Calculated properties

We ran SCAN on AuGaLaMg (space group F-43m, #216) and found that its average electron speed at the Fermi level is 7.399 10⁵ m/s.
We ran vdW-DF2 on Ba2Ca2OP2 (space group I4/mmm, #139) and found that its volume is 27.5 A^3/atom.
When Cu3SnTe4 (space group I-42m, #121) is calculated with r2SCAN+SOC, the calculated energy band gap is 0.00 eV.
When Ag2SSe3SiSr (space group P1, #1) is calculated with OFR2, the direction-averaged hole mass mh (harmonic mean) is 0.348 m_0.
When Ir3Pt3V2 (space group P-6m2, #187) is calculated with hybrid DFT (HSE06), the calculated energy band gap is 0.00 eV.
When AgBiBr6Fr2 (space group Fm-3m, #225) is calculated with DFT-PBEsol, the volume is 35.2 A^3/atom.
We ran DFT-PBEsol on O6Pb2SbY (space group C2/m, #12) (+4.5% shear, axes [001] and [010]) and found that its softest optical mode frequency at q = 0 (negative if unstable) is -39.84 cm-1.
When CGeSi (space group P3m1, #156) is calculated with DFT (r2SCAN), the calculated energy band gap is 0.00 eV.
When vacancy-ordered double perovskite Rb2PdBr6 (space group Fm-3m) is calculated with DFT (r2SCAN), the volume is 32.0 A^3/atom. In the lab, it shows a volume of 27.94 Å³/atom (diffraction).
When Cr2MnZr (space group F-43m, #216) is calculated with DFT-PBEsol, the softest optical mode frequency at q = 0 (negative if unstable) is 241.5 cm-1.
We ran r2SCAN+D3(BJ)-ATM on Bi2NaO6Sc (space group R3, #146) and found that its volume is 13.9 A^3/atom.
We ran DFT (r2SCAN) on B2NP (space group Pmc21, #26) (+1.2% biaxial strain parallel to (001)) and found that its calculated Eg (direct) is 1.194 eV.
We ran PET-OMat-S (machine-learned potential) on Ba2CoIn (space group R3m, #160) (remark: without LO-TO splitting) and found that its highest-frequency Γ mode without LO–TO splitting is 162 cm-1.
We ran DFT (r2SCAN) on ordered NaBa0.5Sr0.5Sb (space group P-4m2, #115) and found that its softest optical mode frequency at q = 0 (negative if unstable) is 52.97 cm-1, its relative permittivity εr (electronic contribution, averaged over directions) is 6.052 and its n_avg (long-wavelength limit, mean over directions) is 2.460.
When In2K (space group Imma, #74) is calculated with hybrid DFT (HSE06), the DOS within ~0.2 eV of EF is 0.530 states/eV per atom.
When Ge2NbSb2Zr (space group P4mm, #99) (-2% biaxial strain parallel to (001)) is calculated with DFT (r2SCAN), the DOS within ~0.2 eV of EF is 0.265 states/eV per atom, the elastic strain energy is 12.61 meV/atom and the ⟨σ∥⟩ (tension positive) is -5.195 GPa.
When Pt6SnTa (space group P4/mmm, #123) is calculated with hybrid DFT (HSE06), the formation enthalpy is -0.69 eV per atom.
We ran DFT-PBEsol on Hg6MgSe5Te2 (space group R3m, #160) (under biaxial strain of -2.4% in the (0001) plane, other dimensions fixed) (remark: without LO-TO splitting) and found that its highest-frequency Γ mode without LO–TO splitting is 322 cm-1.
We ran hybrid DFT (HSE06) on Be2CdS5Zn2 (space group R3m, #160) and found that its softest optical mode frequency at q = 0 (negative if unstable) is 44.25 cm-1.
When F8InNi2 (space group C2/m, #12) is calculated with DFT (r2SCAN) (remark: not the ground state; doubtful: it includes the strain energy of another functional's geometry), the formation enthalpy is -2.25 eV per atom.
When Ag3CuMgSc (space group R3m, #160) is calculated with DFT-PBEsol, the DOS within ~0.4 eV of EF is 0.538 states/eV per atom, the Hill shear modulus is 41.10 GPa, the modulus of elasticity (Hill average) is 108.4 GPa, the highest Γ-point phonon frequency of the simulation cell is 278.3 cm-1, the formation energy referenced to the F-43m phases of MgScCu4 and MgScAg4 is 21.77 meV/atom and the ν (Hill average) is 0.319.
When ClHK2O (space group P21/m, #11) (+2% uniaxial deformation along [001]) is calculated with r2SCAN+D4, the calculated energy band gap is 4.50 eV.
When CsLiTe2Zn (space group I-4m2, #119) is calculated with HLE17, the direction-averaged hole mass mh (harmonic mean) is 0.684 m_0.
When ordered Mg0.25Zn0.75S0.75Se0.25 (space group Cm, #8) is calculated with DFT (r2SCAN), the mean interatomic distance between zinc and its 4 nearest neighbouring atoms is 2.372 Å.
We ran HLE16 on IrKO2 (space group P63/mmc, #194) (remark: doubtful) and found that its electron effective mass m* is 8.11 m_0.
When CaO2 (calcium dioxide) (space group Cmcm, #63) is calculated with DFT (r2SCAN), the volume is 14.1 A^3/atom.
When ordered Rb1.25Li0.75O (space group P-43m, #215) is calculated with DFT-PBEsol, the electron effective mass m* is 0.40 m_0.
When AsAu2BBa (space group I4mm, #107) is calculated with hybrid DFT (HSE06) (remark: without LO-TO splitting), the highest-frequency Γ mode without LO–TO splitting is 695 cm-1.
When GaHf2Sb3 (space group P-4m2, #115) (under 3 GPa pressure) is calculated with SevenNet-0 (machine-learned potential), the volume is 21.8 A^3/atom.
We ran PET-OMat-S (machine-learned potential) on Co3Ag2Sn (space group C2/m) and found that its Hill shear modulus is 28.84 GPa, its modulus of elasticity (Hill average) is 79.22 GPa, its ν (Hill average) is 0.373, its longitudinal sound velocity vl (polycrystalline) is 3.921 km s⁻¹, its transverse sound velocity vt of the polycrystalline aggregate is 1.763 km s⁻¹ and its θD from the mean sound velocity is 238.7 K.
We ran PET-OMat-S (machine-learned potential) on SrMg2PtIn (space group I4mm) and found that its volume is 25.3 A^3/atom.
We ran DFT-PBEsol on Hf2RuAu (space group Fm-3m) and found that its softest optical mode frequency at q = 0 (negative if unstable) is 69.37 cm-1.